Calculated properties

AlAs (P42/mnm)
functional: PET-OMat-S (machine-learned potential)
volume: 24.7 Å³ per atom
observed: AlAs (F-43m): volume 22.67 Å³/atom (diffraction)

ordered MnCoHf0.5Zr0.5Si2 (#21)
functional: r2SCAN
volume: 13.6 Å³ per atom